Simulation summary

Formula  Symmetry  Functional  Remark  Formation energy from the elements [eV per atom]  experiment
P1 Ti1  P6_3/mmc  r²SCAN  -  -1.3  P1 Ti1 (hexagonal, P63/mmc): formation enthalpy = -1.47 eV/atom (298 K)
MgCdSe2  P3m1  PET-MAD-S 1.6 (machine-learned potential)  -  -1.1  -
TiAg  P4/nmm  AM05  -  -0.1  formation enthalpy = -3.199 kJ/mol (powder, direct synthesis calorimetry)
NaNSe3  R-3c  revPBE  doubtful: it relaxed to a cell whose proportions differ from the given one's by over 8%  0.2  -
Ta1 Ti2 W1  Fm-3m  PBE  doubtful: it includes the strain energy of another functional's geometry  0.1  -
C1 Ge2 Si1  P-4m2  PBEsol  -  0.5  -
TaN  P63mc  PBEsol  -  -0.9  TaN (phase not stated): formation enthalpy = -58.2 kcal/mol (298 K)
ordered In0.5Al0.5N  R3m  PET-OMat-S (machine-learned potential)  -  -0.6  -
Al1 Nb1  I4_1/amd  PBE  doubtful: it includes the strain energy of another functional's geometry  -0.2  -
Al1 Nb1 Rh1 Ru1  P4mm  r²SCAN  -  -0.7  -
Al6 Ta1 V1  Cmmm  PET-OMAD-S (machine-learned potential)  -  -0.3  -
ordered Hg0.5Zn0.5S  R3m  PBEsol  -  -0.5  -